compound & symmetry & system & functional & remark & result & measured \\
\hline
orthorhombic In$_{2}$AlSb$_{3}$ & C222$_{1}$ & - & DFT (LDA) & - & mean atomic volume 32 Å3/atom & - \\
triclinic In$_{2}$PO$_{5}$ & P-1 & - & DFT-PBEsol & - & longest O–neighbour distance in the first coordination sphere 2.265 Å & - \\
Ga3As2N & - & sheet, on the lattice of Ga3P2N & DFT-r2SCAN & - & hole conductivity effective mass (directional harmonic mean) 0.562 m_0 & - \\
orthorhombic Al$_{3}$InP$_{4}$ & Amm2 & +0.75% uniaxial strain along [100] & DFT-PBE & - & ε$_{s}$ 11 & - \\
trigonal V$_{2}$STe$_{2}$ & P3m1 & -2.4% biaxial strain in the (0001) plane & MACE-MPA-0 (machine-learned potential) & - & mean atomic volume 23 Å3/atom & - \\
tetragonal SrAu$_{2}$Se$_{4}$ & I4$_{1}$/a & - & SevenNet-0 (machine-learned potential) & - & ΔH$_{f}$ -0.6 eV/atom & - \\
VFe3N & P4/mmm & - & MACE-MPA-0 (machine-learned potential) & - & ΔH$_{f}$ -0.2 eV/atom & - \\
rhombohedral Co$_{2}$Au$_{3}$ & R-3m & - & EAM (force field) & - & bulk modulus 176 GPa & - \\
K2Ag2SeTe & P4mm & +2.4% uniaxial strain along [001] & revPBE & - & E(ε) − E(0) 0.929 meV per atom; uniaxial stress (tension positive) 0.481 GPa & - \\
tetragonal PbCdH₄ & P4/mmm, tetragonal & - & optB88-vdW & - & mean density of states in a window of roughly ±0.2 eV centred on E$_{F}$ 0.110 states/eV per atom & - \\
Bi$_{5}$SbS$_{9}$ & - & two-dimensional (2D) nanosheet & LAK & doubtful & electron affinity (EA) 5.0 eV & - \\
tetragonal CsPbI$_{2}$Br & P4/mmm & at 1 GPa & DFT (LDA) & - & calculated minimum direct band gap 0.798 eV & - \\
tetragonal BaTiO$_{3}$ & - & +1.2% uniaxial strain along [110] & rigid-ion Morse (force field) & doubtful & E(ε) − E(0) 1.295 meV per atom; uniaxial stress (tension positive) 2.684 GPa & - \\
monoclinic In$_{4}$Ga$_{4}$SSe$_{7}$ & Pm & - & DFT (LDA) & doubtful: it includes the strain energy of another functional's geometry & ΔH$_{f}$ -0.5 eV/atom & - \\
KAlMo2O8 & P-3m1 & at 6 GPa & DFT-PBEsol & without LO-TO splitting & maximum zone-center phonon frequency (no LO-TO splitting) 1044 cm⁻¹ & KAlMo2O8 (P-3m1) at ambient pressure: highest zone-centre phonon 1003 cm⁻¹ (powder, 295 K, Raman spectroscopy) \\
monoclinic Pb$_{3}$ZrTi$_{2}$O$_{9}$ & Pm & -1% uniaxial strain along [010] & DFT-PBEsol & - & longest Zr–neighbour distance in the first coordination sphere 2.107 Å; average transverse strain 0.583 % & - \\
tetragonal Pb$_{2}$ZrSnO$_{6}$ & P4/mmm & on the lattice of Ba2ZrSnO6 & DFT-r2SCAN & - & calculated bandgap 2.5 eV & - \\
monoclinic TiMo$_{3}$N$_{4}$ & P2/m & - & r²SCAN+rVV10 & - & mean density of states in a window of roughly ±0.2 eV centred on E$_{F}$ 0.430 states/eV per atom & - \\
orthorhombic Sc$_{2}$PBr$_{2}$Cl & Pmmm & - & PET-OMat-S (machine-learned potential) & - & mean atomic volume 25 Å3/atom & - \\
double perovskite Rb$_{2}$AgSbCl$_{6}$ & - & -1.2% biaxial strain in the (111) plane & r²SCAN+D3(BJ) & - & calculated bandgap 1.5 eV & - \\
monoclinic Cu$_{2}$GeO$_{2}$ & C2/c & - & DFT-PBE & - & minimum optical phonon frequency ω$_{min}$ at the Γ point (imaginary modes negative) 33.83 cm⁻¹ & - \\
GeSe & - & two-dimensional (2D) nanosheet, +1% biaxial strain in its plane & DFT-r2SCAN & - & E(ε) − E(0) 1.247 meV per atom; mean in-plane stress (σ$_{xx}$ + σ$_{yy}$)/2 (negative in compression) 0.484 N/m & - \\
orthorhombic PbGeSSe & Pmn2$_{1}$ & - & rev-vdW-DF2 & - & ΔH$_{f}$ -0.4 eV/atom & - \\
WMo$_{3}$SSe$_{7}$ & - & two-dimensional (2D) nanosheet, +1% biaxial strain in its plane & WC & doubtful & ionization potential 5.5 eV & - \\